Zr6Sb2As in Amm2, orthorhombic
functional: r²SCAN
density of states at the Fermi level: 0.91 per eV per atom

Sc(NO3)3·5H2O in P-1, triclinic
functional: r2SCAN+rVV10 shifted to the HSE06 gap
refractive index for 589 nm light polarised at an angle of 33° to the b-axis: 1.52
index of refraction at 589 nm along a principal axis tilted 49° from a: 1.59
index of refraction at 589 nm for light polarized 49° from the c-axis: 1.70

CdMn3I8 in R-3m
functional: r2SCAN+U+rVV10
conduction-band effective mass: 0.41 m0

Cs2(PF6)F2 in C2/m, monoclinic
functional: HSE
calculated smallest direct band-gap energy Eg,dir: 4.39 eV

C24H20CdN10O6 in P-1
functional: r2SCAN+rVV10
mean atoms-in-molecules (AIM) basin volume for Cd: 14.6 Å³
mean atoms-in-molecules (AIM) basin volume for C: 9.7 Å³
mean atoms-in-molecules (AIM) basin volume for O: 16.4 Å³
mean atoms-in-molecules (AIM) basin volume for N: 15.4 Å³
mean atoms-in-molecules (AIM) basin volume for H: 4.5 Å³

Y3Tl5 in Cmcm, orthorhombic
functional: r²SCAN
ε″ (interband, 3 eV): 13
ε″ (interband, 5 eV): 7.0

K3Sm2TbTe6 in C2/m
functional: r2SCAN+rVV10
remark: 4f levels left out
E above hull: 0.0 meV per atom
density ρ: 5.21 g cm⁻³
formation enthalpy with spin-orbit coupling: -1.655 eV/atom

Ti2Bi3Sb in Fmm2, orthorhombic
functional: r²SCAN
shortest Ti–Ti bond length: 2.94 Å
dNN(Ti–Sb): 2.99 Å
dNN(Ti–Bi): 3.01 Å

Li3Mn3CrO8 in C2/m, monoclinic
functional: r2SCAN+U
Vzz(Cr): -2.26 ×10²¹ V/m²
asymmetry parameter of the electric field gradient at Cr: 0.89
magnitude of CQ(Cr): 8.21 MHz
highest Cr NQR frequency: 4.61 MHz

KMnCrF6 in P-31c, trigonal
functional: HSE
maximum magnitude of the atomic-sphere moment μ(Mn): 4.29 Bohr magnetons
maximum magnitude of the atomic-sphere moment μ(Cr): 2.44 Bohr magnetons

BaH2TeO2F4 in Pmn2_1, orthorhombic
functional: r²SCAN
mean atoms-in-molecules (AIM) basin volume for Ba: 25.0 Å³
mean atoms-in-molecules (AIM) basin volume for H: 1.8 Å³
mean atoms-in-molecules (AIM) basin volume for Te: 14.5 Å³
mean atoms-in-molecules (AIM) basin volume for O: 14.3 Å³
mean atoms-in-molecules (AIM) basin volume for F: 16.0 Å³

Cu2MgSbS4 in I-42m, tetragonal, 121Sb Mössbauer spectrum
functional: r²SCAN
Sb Mössbauer isomer shift with respect to InSb: -5.63 mm/s
Sb quadrupole interaction eQV_zz: -1.26 mm/s
Vzz(Sb): 2.88 ×10²¹ V/m²
asymmetry parameter of the electric field gradient at Sb: 0.00

Pr6Si4S17 in P-1, triclinic
functional: r²SCAN
atomic volume: 23.9 Å^3/atom

Zr6Sb2N in C2/m, monoclinic
functional: r²SCAN
atomic volume: 20.4 Å^3/atom

CH5NTeZn in Pbca, orthorhombic
functional: r2SCAN+rVV10
atomic volume: 12.2 Å^3/atom
lab value: volume = 13.10 Å³/atom (293 K, diffraction)

Ta4Nb3Cr in P4/mmm, tetragonal
functional: r²SCAN
atomic volume: 17.3 Å^3/atom